First-principles data

compound & space group & case & observed & method & remark & highest optical phonon frequency at Γ [1/cm] \\
\hline
PdCuNiSn$_2$ & P3m1 & - & - & HISS & without LO-TO splitting & 223 \\
NaRhSSe & R3m & - & - & PET-OMAD-S (machine-learned potential) & without LO-TO splitting & 316 \\
SnHfSi$_2$O$_8$ & Cmm2 & - & - & HSE06 & without LO-TO splitting & 891 \\
SiS$_2$ & Pna2$_1$ & - & SiS2 (bulk chain structure of edge-sharing tetrahedra, Ibam): highest zone-centre phonon 630 cm⁻¹ (Raman) & HSE06 & without LO-TO splitting & 582 \\
AgSn$_2$ & Fm$\bar{3}$m & (111) plane strained biaxially by +0.8% & - & PBEsol & without LO-TO splitting & 123 \\
ordered Hf$_{0.5}$Ti$_{0.5}$Nb$_4$ & Cmmm & biaxially strained by +4.5% in the (010) plane, cell otherwise fixed & - & PBEsol & without LO-TO splitting & 198 \\
CaWO$_4$ & I4$_1$/a & P = 12 GPa & CaWO4 (I41/a) at ambient pressure: highest zone-centre phonon 911 cm⁻¹ (room-temperature Raman scattering) & PBEsol & without LO-TO splitting & 929 \\
MgSc$_2$CAs & P4/mmm & at the lattice parameters of MgSc$_2$CSb & - & HSE06 & without LO-TO splitting & 586 \\